First-principles data

When Fe2Pd3Ni3 (Pm) (+1.5% biaxial strain in the (001) plane) is calculated with PBEsol+SOC, the net magnetization is 1.1 μB/atom.
We ran r2SCAN+rVV10 on RuIrMnTi (P4_2/mmc, No. 131) and found that its atomic volume is 14 Å3/atom.
When 24R-silicon carbide is calculated with GFN1-xTB (tight binding), the atomic volume is 11 Å3/atom. In experiments on it, the volume is 10.37 Å³/atom (24-layer polytype, diffraction).
When InFeRuNb (F-43m, No. 216) (under biaxial strain of -1.5% in the (001) plane) is calculated with BEEF-vdW, the electronic density of states near the Fermi level (within about 0.2 eV) is 0.248 states/eV per atom, the avg. Fermi velocity v_F is 1.932 10⁵ m/s, the energy relative to the unstrained structure is 7.430 meV/atom and the mean biaxial stress (tension positive) is -4.842 GPa.
When AlNiLa2O6 (R-3, No. 148) (FM state) is calculated with DFT (r2SCAN), the a is 5.419 Å, the unit-cell parameter c is 13.13 Å, the calculated density is 6.855 g/cm3 and the average nearest-neighbor distance ⟨d_NN⟩ is 2.018 Å.
When BiAgSb2Te4 (Pmmm, No. 47) is calculated with MS-PBEl (remark: doubtful), the electronic density of states near the Fermi level (within about 0.4 eV) is 0.485 states/eV per atom.
We ran PBEsol+SOC on Cs2FeBrF6 (I4/mmm) and found that its maximum atom-resolved spin moment is 4.068 Bohr magnetons and its largest orbital moment magnitude on any atom is 0.014 Bohr magnetons.
We ran DFT (LDA) on C6H4F8N2O6 (P-1, No. 2) (at 2 gigapascals) (remark: doubtful) and found that its average electron effective mass is 6.06 m_e.
When FeCo2Rh (C2/m) is calculated with DFT-PBEsol, the minimum distance from Rh to any other atom is 2.537 Å.
We ran HSE06+D3 on C4H6Cl10Ge4 (P-1, No. 2) and found that its calculated density is 2.340 g/cm3, its average nearest-neighbor distance ⟨d_NN⟩ is 1.669 Å, its a is 6.392 Å, its b is 8.563 Å, its unit-cell parameter c is 9.331 Å and its mean bond length between the Ge site and its 4 nearest neighbours is 2.064 Å.
We ran DFT (r2SCAN) on Sn3AgAu4Sr2 (P-4m2, No. 115) and found that its a is 4.731 Å, its unit-cell parameter c is 10.99 Å, its calculated density is 9.631 g/cm3, its average nearest-neighbor distance ⟨d_NN⟩ is 2.884 Å, its d_min(Ag–first shell) is 2.757 Å and its maximum distance from Ag to its first-shell neighbors is 2.757 Å.
When Al5Cu2Ti (I4/mmm, No. 139) is calculated with DFT-PBEsol, the stiffness matrix element C33 is 164.3 GPa, the stiffness matrix element C44 is 93.94 GPa, the ν_H is 0.260, the polycrystalline longitudinal elastic wave velocity v_l is 6.845 km/s, the transverse sound velocity v_t of the polycrystalline aggregate is 3.896 km/s and the Θ_D (elastic) is 532.6 K.